DFT results

Q: What does r2SCAN+D3(BJ) give for monoclinic ordered Sb2S1.5Se1.5 (P21/m, #11)?
A: The a-axis lattice constant is 11.35 angstrom, the b is 3.910 angstrom, the c is 11.75 angstrom and the conventional-cell β is 90.76 deg.

Experimentally, K2PdCl4 (P4/mmm) has a = 7.075, c = 4.112 Å (X-ray diffraction).
Q: What does r²SCAN give for tetragonal potassium palladium(II) chloride (P4/mmm, #123)?
A: The a-axis lattice constant is 7.062 angstrom and the c is 4.080 angstrom.

Task: estimate the GGA-PBEsol result for tetragonal silicon dioxide (I-4m2, #119).
Answer: a-axis lattice constant 7.247 angstrom and c 12.22 angstrom

Task: estimate the r2SCAN+D3(BJ) result for W3MoS6Te2 (Pm).
Answer: a-axis lattice constant 5.607 angstrom, b 3.259 angstrom, c 13.14 angstrom, calculated density 7.579 g/cm^3, average nearest-neighbor distance ⟨dNN⟩ 2.450 angstrom and conventional-cell β 92.29 deg